Calculated properties

When CsRbLi2Te2 (space group #99) is calculated with AM05, the conduction-band effective mass is 0.25 m_0. We ran r2SCAN meta-GGA on Si2N2O (space group Cmc21) and found that its frequency of the lowest Γ-point optical mode (negative values denote imaginary frequencies) is 185.0 1/cm, its average high-frequency dielectric constant is 3.194 and its n∞ (orientational average) is 1.787. When Si2N2O (Cmc21) is measured, the refractive index is 1.74 (at 589 nm, least principal value).